Sc3CuGa2AlGe2 (Amm2) by PBEsol → average volume per atom 17 Å³/atom
CaLaRhNi (Amm2) by r²SCAN → average volume per atom 23 Å³/atom
ordered GeS0.4Se0.6 (I4/mmm) by LDA → average volume per atom 20 Å³/atom
K2PbGeBr6 (R3), P = 3 GPa by LDA (remark: doubtful: it relaxed to a cell whose proportions differ from the given one's by over 8%) → average volume per atom 29 Å³/atom
Sb4Se3 (R-3m) by rVV10 → average volume per atom 30 Å³/atom
Ti2CN (Cmc21) by r²SCAN → average volume per atom 10 Å³/atom
ZnPbBr4 (P2/m) by HSE06+D3(BJ) → average volume per atom 29 Å³/atom
CrSi2 (P4/mmm) by PET-OMat-S (machine-learned potential) (remark: not the ground state) → average volume per atom 14 Å³/atom [expt.: CrSi2 (P6422): volume = 12.02 Å³/atom (diffraction)]